Calculated properties

When Ta3Ge4Si2 (No. 21) is calculated with DFT-PBE, the D(E) averaged from about 0.2 eV below to about 0.2 eV above E_F is 0.365 states/eV per atom.
We ran PBE+U on TeMoO6 (P4/mmm) (at 5 GPa) (remark: doubtful) and found that its D(E) averaged from about 0.2 eV below to about 0.2 eV above E_F is 0.042 states/eV per atom.
When Ti2BSn (No. 194) is calculated with DFT-PBEsol, the D(E) averaged from about 0.2 eV below to about 0.2 eV above E_F is 0.353 states/eV per atom.
When HfPtSi4 (No. 38) (under an applied pressure of 4 GPa) is calculated with DFT-PBE, the D(E) averaged from about 0.2 eV below to about 0.2 eV above E_F is 0.473 states/eV per atom.
We ran AM05 on BiMnO3 (R3m) and found that its D(E) averaged from about 0.2 eV below to about 0.2 eV above E_F is 0.132 states/eV per atom, its degree of spin polarisation around E_F is 99.86 % and its largest single-site spin moment (m_max) is 3.606 μ_B. When BiMnO3 (monoclinic perovskite, C2) is measured, the ordered moment is 3.2 μB (for Mn, 20 K, neutron powder diffraction).
When Sn7Ge (No. 215) is calculated with DFT-r2SCAN, the D(E) averaged from about 0.2 eV below to about 0.2 eV above E_F is 0.042 states/eV per atom, the polycrystalline shear modulus in the Voigt-Reuss-Hill approximation is 26.74 GPa, the VRH Young's modulus is 67.15 GPa, the stiffness matrix element C11 is 71.27 GPa, the stiffness matrix element C12 is 33.03 GPa and the stiffness matrix element C44 is 33.48 GPa.
We ran DFT-r2SCAN on V4CrN5 (No. 87) (lattice fixed to that of Ti4CrN5) and found that its D(E) averaged from about 0.2 eV below to about 0.2 eV above E_F is 0.639 states/eV per atom, its degree of spin polarisation around E_F is 49.22 % and its largest single-site spin moment (m_max) is 2.833 μ_B.
When InSbSTe2 (No. 160) is calculated with DFT-PBEsol, the D(E) averaged from about 0.2 eV below to about 0.2 eV above E_F is 0.540 states/eV per atom.
We ran DFT (LDA) on MnFe3 (No. 123) and found that its D(E) averaged from about 0.2 eV below to about 0.2 eV above E_F is 1.117 states/eV per atom, its mean Fermi speed is 2.410 10⁵ m/s, its degree of spin polarisation around E_F is 40.11 % and its largest single-site spin moment (m_max) is 2.195 μ_B.
We ran rev-vdW-DF2 on GaVSn2 (No. 160) (lattice fixed to that of GaVGe2) and found that its D(E) averaged from about 0.2 eV below to about 0.2 eV above E_F is 0.726 states/eV per atom and its mean Fermi speed is 4.296 10⁵ m/s.
When a sheet of VPBr (+2% equibiaxial in-plane strain) is calculated with DFT (LDA), the D(E) averaged from about 0.2 eV below to about 0.2 eV above E_F is 0.969 states/eV per atom.
We ran RPBE on bcc Ta and found that its D(E) averaged from about 0.2 eV below to about 0.2 eV above E_F is 1.374 states/eV per atom and its mean Fermi speed is 5.729 10⁵ m/s.
We ran DFT-PBEsol on ScTaP2 (P-3m1) (+3% biaxial strain in the (0001) plane) and found that its D(E) averaged from about 0.2 eV below to about 0.2 eV above E_F is 0.333 states/eV per atom, its E_strain is 19.57 meV per atom and its mean in-plane stress (negative in compression) is 6.120 GPa.
We ran DFT-r2SCAN on Co (No. 225) (+1.2% (001) biaxial strain) and found that its D(E) averaged from about 0.2 eV below to about 0.2 eV above E_F is 0.654 states/eV per atom, its mean Fermi speed is 5.330 10⁵ m/s, its degree of spin polarisation around E_F is -61.24 %, its largest single-site spin moment (m_max) is 1.909 μ_B, its E_strain is 2.428 meV per atom and its mean in-plane stress (negative in compression) is 2.794 GPa. Experimentally, Co (cubic close-packed (fcc), nanocrystalline, Fm-3m) has an ordered moment of 1.8 μB (film, 21.6 nm, for Co, 300 K, SQUID magnetometry).
When Sn2GeSi (Pmm2) (+1% uniaxial strain along [001], other dimensions held) is calculated with DFT-PBE (remark: doubtful), the D(E) averaged from about 0.2 eV below to about 0.2 eV above E_F is 0.085 states/eV per atom.
When C15 MgZn2 is calculated with DFT-PBEsol, the D(E) averaged from about 0.2 eV below to about 0.2 eV above E_F is 0.234 states/eV per atom.